Simulation summary

Task: estimate the MACE-MPA-0 (machine-learned potential) result for NbPbNO2 in P4/mmm.
Answer: V/N 13.9 A^3/atom

Q: What does DFT-PBEsol give for Al2NiMn2B2 in Cmmm?
A: The D_calc is 5.939 g/cm^3, the nearest-neighbor distance averaged over all atoms is 2.112 Å, the unit-cell parameter a is 2.838 Å, the b is 17.10 Å, the c lattice constant is 2.813 Å and the mean bond length between the Ni site and its 8 nearest neighbours is 2.470 Å.

Q: What does M05-2X give for C32H30O8S2 in P-1?
A: The calculated VBM–CBM gap is 3.29 eV.

Q: What does r2SCAN+D3(BJ) give for C18H10I2O2S2 in P2_1/c?
A: The V/N is 12.8 A^3/atom.

Q: What does r2SCAN+D3(BJ) give for tetraphosphorus nonasulfide (P4S9) in P2_1/c (-2% uniaxial strain along [100])?
A: The V/N is 24.7 A^3/atom.
Measurements on unstrained P4S9 (P21/c) find a volume of 25.03 Å³/atom (diffraction).

Task: estimate the SCAN+rVV10 result for L12 Fe3Ge (+1% uniaxial strain along [001]).
Answer: magnetization M 1.93 μ_B/atom
As measured, unstrained Fe3Ge (cubic, Pm-3m) has a saturation moment per atom of 1.65 μB.

Task: estimate the DFT-PBEsol result for Al4Au3AgO8 in R-3m (remark: without LO-TO splitting).
Answer: highest optical phonon frequency at Γ 698 cm⁻¹

Q: What does DFT-r2SCAN give for Ag3Au2 in Immm?
A: The density of electronic states g(E) within roughly 0.2 eV on either side of the Fermi level is 0.236 states/eV per atom.

Task: estimate the MACE-MPA-0 (machine-learned potential) result for Cu2CaO3 in Pmmn (-1% biaxial strain in the (001) plane).
Answer: V/N 12.7 A^3/atom

Q: What does DFT (LDA) give for a sheet of ScAlCl6?
A: The electron affinity is 4.53 eV.

Q: What does DFT-HSE06 give for Y5P4S in Immm?
A: The density of electronic states g(E) within roughly 0.2 eV on either side of the Fermi level is 0.157 states/eV per atom.

Task: estimate the revTPSS result for TiHfSr3O7 in I4mm.
Answer: calculated direct band gap 2.230 eV

Q: What does DFT-PBEsol give for Sn2CoSrGe in I4mm (remark: without LO-TO splitting)?
A: The highest optical phonon frequency at Γ is 285 cm⁻¹.

Task: estimate the DFT-PBEsol result for CuUCsSe3 in Cmcm.
Answer: maximum first-shell bond length around uranium 2.808 Å

Task: estimate the DFT-HSE06 result for AlIn8 in I4/mmm.
Answer: calculated VBM–CBM gap 0.00 eV

Q: What does PBEsol+DMFT give for MoNb4Hf4 in I4/mmm?
A: The largest persistent d-electron local moment in the paramagnet is 0.161 Bohr magnetons, the max. d-shell μ_inst is 1.753 Bohr magnetons and the quasiparticle mass enhancement is 1.076.